First-principles data

1. δ-gallium selenide, aluminum dopant on a selenium site (AlSe) (site 3 of 4), site fraction 1/24: DD-r2SCANH (remark: doubtful: the cells may be in different spin or electronic states, so their differences needn't come from the stated change) calculated largest gap near EF 0.856 eV, calculated E_gap (HOMO-LUMO) 0.000 eV, cell spin magnetic moment 0.000 Bohr magnetons, largest atomic spin magnetic moment 0.000 Bohr magnetons; vs measured: GaSe (P63mc): band gap 3.0 eV (film, 2 layers, 77 K, scanning tunnelling spectroscopy)